DFT results

We ran r2SCAN+rVV10 on AgSbTeSe (No. 156) and found that its bulk modulus is 55 GPa.
We ran r2SCAN+rVV10 on CrHfNSe2 (No. 150) and found that its formation energy is -1.34 eV per atom.
We ran ab initio molecular dynamics (r2SCAN, at a learned potential's melting point) on NaIn3 (C2/m) (temperature: melting, phases: both) and found that its volume of the crystal at the calculated melting point, by ab initio dynamics is 29.66 Å³ per atom.
We ran r²SCAN on InZr3N5 (P63/mmc) and found that its net magnetic moment is 0.00 μB per atom.
When the Tb-Mn-Fe compound TbMn4Fe8 (No. 42) is calculated with r²SCAN (remark: 4f moments left out), the net magnetic moment is 1.48 μB per atom.
We ran r²SCAN on the (001) facet of barium magnesium germanide BaMgGe (No. 129) and found that its work function is 1.61 eV.
We ran r2SCAN+rVV10 on the (10-12) surface of Li2Pd(OH)6 (P-3) and found that its surface energy is 0.49 J/m².
We ran r²SCAN on the Fe-Co-Rh compound Fe7CoRh6 (No. 123) and found that its computed band gap is 0.00 eV.
When Ti2SeS2 (No. 2) is calculated with r2SCAN+rVV10 (remark: the magnetic order is undecided), the net magnetic moment is 0.00 μB per atom.
When the Nb-Sn compound NbSn2 (No. 12) (no spin) is calculated with r²SCAN, the formation energy is -0.06 eV per atom.
We ran r2SCAN+rVV10 on the silver zinc tin sulfide Ag2ZnSnS3 (No. 1) and found that its formation energy is -0.44 eV per atom.
When InGeSi (No. 164) is calculated with r²SCAN, the volume is 23.6 Å³ per atom.
When SrGa4O7 (P63/m) is calculated with r2SCANh, the volume is 12.3 Å³ per atom. When SrGa4O7 (C2/c) is measured, the volume is 14.11 Å³/atom (diffraction).
When the lanthanum rhodium boride LaRhB (No. 55) is calculated with r²SCAN, the volume is 17.9 Å³ per atom.
When NiTiB6N6F6 (No. 147) is calculated with r2SCAN+rVV10, the largest atomic moment is 1.71 μB, the magnetisation is 0.00 T and the lead of parallel spins over the best other order is -28 meV per magnetic atom.
We ran r2SCAN+rVV10 on the lithium tantalum sulfide Li3Ta4S8 (No. 164) and found that its volume is 16.3 Å³ per atom.
We ran r²SCAN on the (110) facet of potassium electro-sodalite (K4Al3Si3O12) and found that its work function is 2.08 eV.
When Hf9Zr5Ge2O32 (P-42m) is calculated with HSE06, the volume is 10.9 Å³ per atom.
We ran r²SCAN on Ca2PdGa7 (P-4m2) and found that its density is 5.80 g/cm³, its energy above competing phases is 18 meV/atom, its cohesive energy is 3.33 eV/atom and its states at Fermi level is 0.29 per eV per atom.
When the strontium vanadium antimonide Sr5VSb4 (No. 146) is calculated with r²SCAN, the largest atomic moment is 1.00 μB, the magnetisation is 0.00 T and the lead of parallel spins over the best other order is -50 meV per magnetic atom.
When the (10-14) surface of AsF5 (R32) is calculated with r2SCAN+rVV10, the surface energy is 0.10 J/m².
We ran r²SCAN on the aluminum titanium nitride AlTi2N3 (No. 71) and found that its formation energy is -1.68 eV per atom.
We ran vdW-DF-cx on orthorhombic silicon disulfide and found that its computed band gap is 2.65 eV.
When the gadolinium oxide Gd3O4 (No. 12) is calculated with r2SCAN+rVV10, the formation energy is -3.56 eV per atom.